Compound  Symmetry  System  Method  Remark  Result  measured
orthorhombic tin(II) sulfide  Pnma, #62  -  DFT-HSE06  -  calculated widest gap near the Fermi level 1.348 eV; calculated gap between filled and empty levels 1.348 eV  band gap 1.09 eV (orthorhombic (GeS-type, Pnma), single crystal, 300 K, optical absorption)
Sn2S3Te  -  sheet  DFT-HSE06  -  calculated widest gap near the Fermi level 1.279 eV; calculated gap between filled and empty levels 1.279 eV  -
Ba$_3$InSe$_4$Cl  I4/mcm, #140  neutral In monovacancy, 36-atom cell  HISS  -  calculated widest gap near the Fermi level 1.857 eV; calculated gap between filled and empty levels 1.857 eV; net spin moment of the cell 1 μB; largest spin moment on one atom 0.412 μB  -
HfGeO$_4$ (hafnium germanate)  C2/c, #15  -  DFT-r2SCAN  -  calculated widest gap near the Fermi level 4.943 eV; calculated gap between filled and empty levels 4.943 eV  -
NaGeP  R3m, #160  neutral Na self-interstitial, 48-atom cell  DFT-r2SCAN  -  calculated widest gap near the Fermi level 0.886 eV; calculated gap between filled and empty levels 0.000 eV  -
ilmenite nickel(II) titanate  R-3, #148  Bi replacing Ti, 25% Bi  DFT-HSE06  not the ground state  calculated widest gap near the Fermi level 2.365 eV; calculated gap between filled and empty levels 0.095 eV; net spin moment of the cell 7 μB; largest spin moment on one atom 1.710 μB  -
HfGeSi$_2$O$_8$  Cmm2, #35  -  evGW@r2SCAN  -  calculated widest gap near the Fermi level 5.812 eV; calculated gap between filled and empty levels 5.812 eV  -
β-bismuth niobate  -  Au replacing Nb (site 1 of 2), 1 in 4  DFT-HSE06  doubtful  calculated widest gap near the Fermi level 1.988 eV  undoped BiNbO4 (P-1): band gap 3.36 eV (powder, diffuse reflectance)
In$_4$N$_3$P  Pm, #6  neutral N monovacancy (site 1 of 3), 32-atom cell  DFT-HSE06  -  calculated widest gap near the Fermi level 0.587 eV; calculated gap between filled and empty levels 0.000 eV  -
ordered PbS$_{0.5}$Se$_{0.5}$  P4mm, #99  Au replacing Pb (next to 4 S and 2 Se), 6.25% Au  DFT-HSE06  -  calculated widest gap near the Fermi level 0.872 eV; calculated gap between filled and empty levels 0.000 eV  undoped PbS0.5Se0.5 (alloy, Fm-3m): band gap 0.33 eV (300 K)
Ag$_3$CdBi$_8$S$_{15}$  Cm, #8  far pair  DFT-r2SCAN  -  calculated widest gap near the Fermi level 1.018 eV; calculated gap between filled and empty levels 0.000 eV  -
CdI2  P-3m1  Zn substituting for Cd (site 3 of 3), 1 in 12  DD-RSH-CAM  -  calculated widest gap near the Fermi level 3.817 eV; calculated gap between filled and empty levels 3.817 eV  CdI2 (4-layer polytype, P-3m1): band gap 2.93 eV (film, 250 nm, 295 K, optical absorption)
Ca$_5$Ge$_3$O$_{11}$  P-1, #2  -  GW (G0W0 from r2SCAN)  -  calculated widest gap near the Fermi level 5.745 eV; calculated gap between filled and empty levels 5.745 eV  -
CoB$_2$SnO$_6$  R-3, #148  N replacing O, 1 in 18  r2SCAN0  doubtful  calculated widest gap near the Fermi level 3.978 eV  -
V$_3$O$_7$ (trivanadium heptoxide)  Pmmn, #59  neutral vanadium monovacancy (7-fold site), 40-atom cell  r2SCAN+D3(BJ)  -  calculated widest gap near the Fermi level 0.553 eV; calculated gap between filled and empty levels 0.169 eV  -
Mn$_2$Cr$_3$AlSe$_8$  R-3m, #166  neutral Mn monovacancy, 28-atom cell  DFT-HSE06  -  calculated widest gap near the Fermi level 0.937 eV; calculated gap between filled and empty levels 0.000 eV; net spin moment of the cell 31 μB; largest spin moment on one atom 4.416 μB  -
demicheleite-(Cl) (bismuth sulfide chloride)  -  Mg replacing Bi, 25% Mg  r2SCAN+D3(BJ)  -  calculated widest gap near the Fermi level 1.429 eV; calculated gap between filled and empty levels 0.226 eV  undoped BiSCl (SbSI type, Pnma): band gap 1.89 eV
Sc$_5$Cu$_5$O$_{13}$  P1, #1  -  DFT-HSE06  doubtful  calculated widest gap near the Fermi level 0.598 eV  -
Ba$_3$WO$_6$ (tribarium tungstate)  P2$_1$/c, #14  N replacing O (site 1 of 3), 4.17% N  DFT-r2SCAN  -  calculated widest gap near the Fermi level 1.634 eV; calculated gap between filled and empty levels 1.634 eV  -
Ba$_4$GaTaO$_8$  Cmmm, #65  As replacing O (next to 1 Ga and 1 Ta), 1 in 24  r2SCAN+D3(BJ)  -  calculated widest gap near the Fermi level 1.708 eV; calculated gap between filled and empty levels 0.761 eV  -
α-uranium(VI) oxide  P-3m1, #164  -  DFT-HSE06  -  calculated widest gap near the Fermi level 3.072 eV; calculated gap between filled and empty levels 3.072 eV  UO3 (P-3m1): band gap 2.26 eV (film, UV-vis spectroscopy)
SiO$_2$ (silicon dioxide)  C2/c, #15  -  DD-r2SCANH  -  calculated widest gap near the Fermi level 10.48 eV; calculated gap between filled and empty levels 10.48 eV  SiO2 (α-quartz, P3121): band gap 8.9 eV
CsReF$_6$  R-3, #148  Br replacing F, 1 in 18  DFT-PBEsol  -  calculated widest gap near the Fermi level 1.784 eV; calculated gap between filled and empty levels 0.000 eV  -
Cs$_2$Ca$_2$PAs  P4mm, #99  neutral Cs monovacancy (next to 4 As, 4 Ca, 4 Cs and 2 P), 48-atom cell  DFT-HSE06  -  calculated widest gap near the Fermi level 2.302 eV; calculated gap between filled and empty levels 0.000 eV  -